When ZrW2O8 in P213 is calculated with DFT (PBEsol), the mean atomic volume is 17.7 A^3/atom. Experiment gives it a volume of 17.44 Å³/atom (diffraction).
We ran revPBE+D3 on rocksalt rubidium bromide and found that its lattice constant a is 6.957 angstrom. Experimentally, it has a = 6.868 Å (NaCl structure, x-ray diffraction).
We ran optB88-vdW on AlBr3 (aluminium tribromide) in P21/c, No. 14 and found that its lattice constant a is 7.500 angstrom, its b-axis lattice constant is 6.895 angstrom, its cell parameter along the c axis is 10.074 angstrom and its lattice parameter β is 96.77 degrees.
We ran PBE+D3 on FeB-type titanium monoboride and found that its magnetization M is 0.00 Bohr magnetons per atom.
When alpha-stannous sulfide in Pnma, No. 62 is calculated with r²SCAN+rVV10, the v_L is 3.48 km s⁻¹, the S-wave velocity V_S is 2.07 km s⁻¹ and the characteristic Debye temperature Θ is 231 K. Experiment gives it a longitudinal speed of sound of 3715 m/s (ultrasonic pulse echo), a transverse speed of sound of 1701 m/s (ultrasonic pulse echo) and a Debye temperature of 270 K (orthorhombic, 80 K).
We ran DFT (PBE) on CuCrO2 (copper(I) chromite) in R-3m, No. 166 (remark: without LO-TO splitting) and found that its maximum zone-center phonon frequency (no LO-TO splitting) is 649 cm^-1. In experiments on CuCrO2 (R-3m), the highest zone-centre phonon is 703 cm⁻¹ (3-layer polytype, powder, Raman).
When TiNiSb in F-43m, No. 216 is calculated with BEEF-vdW, the magnetization M is 0.00 Bohr magnetons per atom.
When C in Fd-3m (on the r2SCAN structure) is calculated with mBJ, the theoretical bandgap energy is 4.95 eV. As measured, it has a band gap of 5.45 eV (diamond, 298 K).
When Tl2Hg3Te4 in C2/c, No. 15 is calculated with r²SCAN+rVV10, the formation energy is -0.24 eV/atom.
We ran revPBE on KDP-type monoammonium arsenate and found that its high-frequency dielectric constant is 2.43.
When MoBr3 (molybdenum(III) bromide) in Pmmn, No. 59 is calculated with B3LYP (remark: it relaxed far from the starting structure), the theoretical minimum direct band gap is 3.25 eV.
We ran LAK on vacancy-ordered double perovskite Rb2SnBr6 in Fm-3m and found that its mean atomic volume is 34.1 A^3/atom.